{"formula": "Ba3CuTe2O9", "sg": "P-3m1", "xc": "DFT (r2SCAN)", "volume [A^3/atom]": 14.3}
{"formula": "Ra(OH)2·H2O", "sg": "P21/m", "xc": "DFT (r2SCAN)", "volume [A^3/atom]": 11.4}
{"formula": "EuMo₂O₈Rb", "sg": "P4/nnc", "xc": "DFT (r2SCAN)", "volume [A^3/atom]": 15.7}
{"formula": "BaEuS₄Si", "sg": "P2₁/m", "xc": "r2SCAN+rVV10", "volume [A^3/atom]": 24.9}
{"formula": "Ba2Ag5Zn4", "sg": "C2/m", "xc": "DFT (r2SCAN)", "volume [A^3/atom]": 23.5}
{"formula": "Hf₆NiSb₂", "sg": "P6̄2m", "xc": "DFT (r2SCAN)", "volume [A^3/atom]": 20.5}
{"formula": "Ag₂Ge₄Y₃", "sg": "C2/m", "xc": "DFT (r2SCAN)", "volume [A^3/atom]": 21.2}
{"formula": "Ba2Pd5In4", "sg": "Fmmm", "xc": "DFT (r2SCAN)", "volume [A^3/atom]": 23.9}
{"formula": "AlAu₃La₂Zn₄", "sg": "P4̄m2", "xc": "DFT (r2SCAN)", "volume [A^3/atom]": 20.4}
{"formula": "Al₃IrLa₂", "sg": "R3̄m", "xc": "DFT (r2SCAN)", "volume [A^3/atom]": 20.7}
{"formula": "Au₁₁BaGe", "sg": "C2/m", "xc": "DFT (r2SCAN)", "volume [A^3/atom]": 19.8}
{"formula": "Hf6IrTe2", "sg": "P-62m", "xc": "DFT (r2SCAN)", "volume [A^3/atom]": 21.0}
{"formula": "CoRh₃Sc₄", "sg": "Pmmm", "xc": "DFT (r2SCAN)", "volume [A^3/atom]": 16.3}
{"formula": "GeIn₃Pt₄Sr₂", "sg": "P4̄m2", "xc": "DFT (r2SCAN)", "volume [A^3/atom]": 22.6}
{"formula": "B₄O₇V", "sg": "Cmcm", "xc": "r2SCAN+U", "volume [A^3/atom]": 7.7}
{"formula": "AcCuLaS₄", "sg": "P2₁/m", "xc": "DFT (r2SCAN)", "volume [A^3/atom]": 23.0}
{"formula": "CsTe₅UZr", "sg": "Pmma", "xc": "r2SCAN+rVV10", "volume [A^3/atom]": 35.0, "measured": "volume = 34.21 Å³/atom (153 K, diffraction)"}
{"formula": "monoclinic GaSe₂Tl", "xc": "r2SCAN+rVV10", "volume [A^3/atom]": 27.7, "measured": "volume = 28.00 Å³/atom (diffraction)"}
{"formula": "Ba₂In₂Sn₅", "sg": "P4/mmm", "xc": "DFT (r2SCAN)", "volume [A^3/atom]": 31.1}
{"formula": "Co₃SnTi₂", "sg": "P3̄m1", "xc": "DFT (r2SCAN)", "volume [A^3/atom]": 13.7}
{"formula": "IrO₆TeZn", "sg": "P3̄1c", "xc": "DFT (r2SCAN)", "volume [A^3/atom]": 11.3}
{"formula": "AgScTe2", "sg": "P2/m", "xc": "r2SCAN+rVV10", "volume [A^3/atom]": 28.6}
{"formula": "AlRu₄ScZr₂", "sg": "R3̄m", "xc": "DFT (r2SCAN)", "volume [A^3/atom]": 16.0}
{"formula": "TiPtAl", "sg": "P63/mmc", "xc": "DFT (r2SCAN)", "volume [A^3/atom]": 15.6}
{"formula": "Cu₅La₂Si₃", "sg": "Ibam", "xc": "DFT (r2SCAN)", "volume [A^3/atom]": 17.1}
{"formula": "Ge₃Ir₄SiY₂", "sg": "P4̄m2", "xc": "DFT (r2SCAN)", "volume [A^3/atom]": 17.5}
{"formula": "Ir₂RhZr₄", "sg": "R3̄m", "xc": "DFT (r2SCAN)", "volume [A^3/atom]": 19.6}
{"formula": "Ag₂Te₄TmY", "sg": "Cmm2", "xc": "r2SCAN+rVV10", "volume [A^3/atom]": 28.8}
{"formula": "Sr2Mg4Zn3Ga", "sg": "P-4m2", "xc": "DFT (r2SCAN)", "volume [A^3/atom]": 24.4}
{"formula": "CuMnSn₂Te₅", "sg": "Cmc2₁", "xc": "r2SCAN+rVV10", "volume [A^3/atom]": 28.1}
{"formula": "Sr2Ag2TeSeF2", "sg": "P4mm", "xc": "DFT (r2SCAN)", "volume [A^3/atom]": 21.4}
{"formula": "Ag₃FrK₂Sb₂", "sg": "R3̄m", "xc": "r2SCAN+rVV10", "volume [A^3/atom]": 32.2}